Calculated properties

At the PET-OMAD-S (machine-learned potential) level, MgZnSi2O6 in Cm (+0.5% biaxial strain in the (100) plane) shows a volume of 10.2 Å³/atom.

According to LDA, WCu in P4/nmm has a volume of 13.5 Å³/atom.

At the PBE level, ordered Sn$_{0.75}$Ge$_{0.25}$O$_2$ in #71 (+0.75% uniaxial strain along [010]) shows a volume of 11.9 Å³/atom.

At the PBE level, BaFe$_2$Al$_9$ in #191 shows a volume of 18.2 Å³/atom.

According to PBE, ordered SnSe$_{0.5}$Te$_{0.5}$ in #166 (+1.5% uniaxial strain along [1-100]) has a volume of 30.4 Å³/atom.

At the PBE level, Ti$_3$V$_5$C$_4$ in #156 shows a volume of 11.6 Å³/atom.

According to SCAN, ordered AlAs$_{0.25}$Sb$_{0.75}$ in #121 (+1.2% biaxial strain in the (001) plane) has a volume of 27.9 Å³/atom.

At the GFN1-xTB (tight binding) level, SiC in Ama2 shows a volume of 12.1 Å³/atom. Experimentally, SiC (R3m) has a volume of 10.36 Å³/atom (diffraction).

According to GFN1-xTB (tight binding), Ag$_5$FBr$_4$ in #139 has a volume of 24.6 Å³/atom.

At the PBE level, Heusler TiFe$_2$Sn shows a volume of 13.7 Å³/atom. Experimentally, it has a volume of 13.96 Å³/atom (diffraction).

At the PBE level, LaTiAl$_2$O$_6$ in #123 shows a volume of 10.3 Å³/atom.

According to rSCAN, aluminum antimonide in #166 (at 8 GPa) has a volume of 20.4 Å³/atom. Experimentally, AlSb (F-43m) at ambient pressure has a volume of 28.86 Å³/atom (diffraction).